Li(Mg) in ilmenite MgSnO3 (1 in 8) was studied in r2SCAN, where its substitution energy equals 4.36 eV. Within HSE06@PBE, the (010) surface plane of monoclinic AlBN2 (Cm) (4.0 Å film) is found to have an electron affinity of 3.15 eV. Within PBEsol, tetragonal TiTaO4 (I-4m2) is found to have a net magnetic moment of 0.13 μB per atom. A sheet of rhombohedral ordered GaTe0.5Se0.5 (R3m) (1 layer) was studied in LDA (remark: doubtful), where its ionization potential equals 5.20 eV. As measured, GaAl3O6 (alloy, R-3c) has a band gap of 7.88 eV (film, XPS energy-loss onset). Within PBE, Si substituting for Ga in GaAl3O6 (R3) (1 in 4) is found to have a theoretical widest gap near the Fermi level of 4.946 eV and a theoretical gap between filled and empty levels of 0.000 eV. Measurements on SnO (P4/nmm) find an electron affinity of 3.8 eV (printed film about 4 nm thick, UPS). Within rev-vdW-DF2, a sheet of orthorhombic SnO (Pbcm) (1 layer) is found to have an electron affinity of 3.00 eV. Within PBEsol, the (11-20) surface plane of trigonal GeSi5 (P3m1) (7.8 Å film, hydrogen-capped) is found to have an electron affinity of 3.56 eV. Within rSCAN, the (11-20) surface plane of rhombohedral AgAuSSe (R3m) (4.0 Å film) (remark: doubtful: it includes the strain energy of another functional's geometry) is found to have a surface energy of 0.13 J/m². Within SCAN, the (11-20) surface of Al3Sb2As (P3m1) (8.6 Å film) is found to have a theoretical smallest direct gap of 1.336 eV. Cl(O) (site 3 of 8) in monoclinic Hf2TiVO8 (Pm) (1 in 16) was studied in r2SCAN, where its theoretical widest gap near the Fermi level equals 2.391 eV and its theoretical gap between filled and empty levels equals 0.768 eV. In experiments on Mg0.25Zn0.75O (alloy, wurtzite, P63mc), the band gap is 3.8 eV (film, 300 K, optical absorption). Within LDA, neutral V(O) (site 1 of 4) in trigonal ordered Mg0.25Zn0.75O (P3m1) (32-atom cell) is found to have a theoretical widest gap near the Fermi level of 1.169 eV and a theoretical gap between filled and empty levels of 1.169 eV. Within MACE-MPA-0 (machine-learned potential), monoclinic HfSi2N4 (P2_1/m) is found to have a volume of 12.3 Å³ per atom. The (100) surface of FeB-type HfSi (Pnma) (10.3 Å film) was studied in RPBE (remark: doubtful: it includes the strain energy of another functional's geometry), where its surface energy equals 2.39 J/m². Within PBEsol, Ni(Pd) in face-centered cubic Pd (1 in 27) (remark: doubtful) is found to have a density of states within about 0.4 eV of the Fermi level of 1.615 states/eV per atom. Neutral V(Si) in fluorite-type CoSi2 (24-atom cell, Co-rich) was studied in PBE, where its formation energy equals 1.72 eV. The (110) surface plane of tetragonal ordered Hf0.5Zr0.5O2 (I4_1/a) (5.4 Å film) was studied in MACE-MPA-0 (machine-learned potential), where its surface energy equals 1.47 J/m². Within PBEsol, As(C) (site 1 of 2) in trigonal Si2CGe (P3m1) (1 in 8) is found to have a lattice constant a of 3.516 Å, a lattice constant c of 11.79 Å, a mean distance from the doped site to its 4 nearest neighbours of 2.418 Å and a change in volume per atom of 4.795 %. Experiment gives FeTe2 (Pnnm) a formation enthalpy of -17.2 kcal/mol (298 K). marcasite FeTe2 (Pnnm) was studied in LDA, where its formation energy equals -0.16 eV per atom. Hf3AlC (Cmcm) was studied in PET-MAD-S 1.6 (machine-learned potential), where its elastic Debye temperature equals 358.8 K. Within PBE, MoW3Te8 (Pm) (remark: doubtful: it includes the strain energy of another functional's geometry) is found to have a formation energy of -0.12 eV per atom. Within PBE, the (11-20) surface plane of rhombohedral ordered Ga0.2Al0.8As0.8Sb0.2 (R3m) (6.1 Å film) (remark: doubtful: it includes the strain energy of another functional's geometry) is found to have a surface energy of 0.66 J/m². Within PBEsol, Cu(Hg) (next to 1 S and 3 Te) in rhombohedral ordered HgS0.5Te0.5 (R3m) (1 in 14) is found to have a lattice constant a of 4.325 Å, a lattice constant c of 21.50 Å, a mean distance from the doped site to its 4 nearest neighbours of 2.446 Å and a change in volume per atom of -2.979 %. trigonal NbSn2S6 (P-3m1) was studied in PBE+D3(BJ), where its formation energy equals -0.69 eV per atom. Within PBE, Mo substituting for W in a sheet of WTe2 (1 in 12) (remark: doubtful: it includes the strain energy of another functional's geometry) is found to have a substitution energy of -0.72 eV. The (110) surface of GeSiO4 (C2221) (10.0 Å film) was studied in vdW-DF-cx, where its theoretical smallest direct gap equals 3.971 eV. Experimentally, TaN (phase not stated) has a work function of 4.3 eV (film, approximate, gate metal). Within PBEsol, the (10-10) surface plane of ε-TaN (P-62m) (16.5 Å film) is found to have a work function of 4.45 eV. P substituting for Se in Tl3VSe4 (I-43m) (12.5% P) was studied in PBEsol (remark: doubtful: the moment doesn't fit the electron count, so bands are partly filled on this k-mesh), where its net spin moment of the cell equals 0.845 μB and its largest spin moment on one atom equals 0.136 μB. Within rev-vdW-DF2, Bi(Te) in trigonal Te (1 in 27) is found to have a theoretical gap between filled and empty levels of 0.000 eV. The (110) surface of L10 NiFe (P4/mmm) (10.7 Å film) was studied in PBE, where its mean distance to the nearest neighbour equals 2.491 Å, its distance between the film's outermost nuclei equals 8.881 Å and its shortest distance between two atoms equals 2.469 Å. Sc2CO (R-3m) was studied in r2SCAN, where its volume equals 12.1 Å³ per atom. A sheet of BiSb3Se2S2Te2 was studied in PBEsol, where its ionization potential equals 5.80 eV. Within HSE06@PBE, the (11-20) surface plane of wurtzite SiC (9.2 Å film, hydrogen-capped) is found to have an electron affinity of 1.88 eV.